compound, space group, system, method, result, lab value
NbTiO4, Cmmm, -, SevenNet-0 (machine-learned potential), volume 11.5 Å³ per atom, -
AlGaIn2As4, P-4m2, in the In2GaAlSb4 lattice, r2SCAN, mean distance to the nearest neighbour 2.720 Å; mean distance from the As site to its 4 nearest neighbours 2.754 Å, -
Zr3Se, P6322, -, PBE, volume 23.6 Å³ per atom, -
copper tungsten sulfide, P-42m, "biaxial ε∥ = -3%, (001) plane", LDA (VWN), theoretical band gap 1.12 eV, "unstrained Cu2WS4 (I-42m): band gap 2.1 eV (powder, diffuse reflectance)"
Pb3S2Se, I4/mmm, +0.5% axial strain in the [001] direction, r2SCAN, lattice constant a 4.274 Å; lattice constant c 18.21 Å; density 7.633 g/cm³; mean distance to the nearest neighbour 2.986 Å; shortest distance from Se to its first shell of neighbours 3.022 Å; longest distance from Se to its first shell of neighbours 3.096 Å, -
hcp Ru, P63/mmc, -, PBE, volume 13.7 Å³ per atom, volume 13.55 Å³/atom (diffraction)
α-NiS, P63/mmc, -, r2SCAN+rVV10, density of states within about 0.2 eV of the Fermi level 0.635 states/eV per atom; mean Fermi velocity 3.344 10⁵ m/s, -
Ga2InP2As, P3m1, pressure: 6 GPa, r2SCAN, change in volume -6.720 %, -